DFT results

Compound & Symmetry & System & Functional & Theoretical lowest direct bandgap [eV] & observed \\
\hline
ZrSiC2 & P63mc, hexagonal & - & PBE & 0.747 & - \\
LaTaO4 & Cmmm, orthorhombic & - & HSE06 & 4.272 & - \\
ordered GaSe0.5S0.5 & P-6m2, hexagonal & under biaxial strain of -2.4% in the (0001) plane & r2SCAN+rVV10 & 2.292 & - \\
CsSnF3 & Pm-3m & - & LDA & 1.054 & - \\
MgCd2S3 & P63mc, hexagonal & +2% biaxial (10-10) strain at constant perpendicular cell length & HSE06@PBE & 2.325 & - \\
ordered Sn0.5Ge0.5Te & Pmn21, orthorhombic & - & rVV10 & 0.362 & - \\
Ge4N4OS & Cm, monoclinic & under uniaxial strain of +2% in the [010] direction, other dimensions fixed & LDA & 2.530 & - \\
InGaSc2N4 & P-42m, tetragonal & at the lattice parameters of InGaAl2N4 & HSEsol & 3.750 & - \\
ordered Ge0.25Si0.75 & P3m1, trigonal & ε_[0001] = +0.8%, uniaxial & PBEsol & 0.669 & - \\
In2GeSiO7 & Cm, monoclinic & under biaxial strain of +0.8% in the (100) plane & HSE06@PBE & 4.221 & - \\
Sr2HfSnO6 & I4/m, tetragonal & under biaxial strain of +1.5% in the (001) plane & HSE06@PBE & 5.770 & - \\
InGa5N6 & Cm, monoclinic & at the lattice parameters of InAl5N6 & rev-vdW-DF2 & 1.591 & - \\
ordered Mg0.25Zn0.75O & Cm, monoclinic & under biaxial strain of +1.2% in the (100) plane & PBEsol & 1.258 & Mg0.25Zn0.75O (alloy, P63mc): band gap 3.83 eV (film, optical absorption) \\
rocksalt GaN & Fm-3m, cubic & under biaxial strain of -3% in the (001) plane & TASK & 3.406 & unstrained GaN (wurtzite, P63mc): band gap 3.4 eV (optical) \\
BaTiO3 & Amm2, orthorhombic & at 2.5 GPa & HSE06 & 3.634 & BaTiO3 (P4mm) at ambient pressure: smallest direct gap 3.05 eV (298 K, optical absorption) \\
pyrochlore Y2Hf2O7 & - & - & GLLB-SC & 6.238 & - \\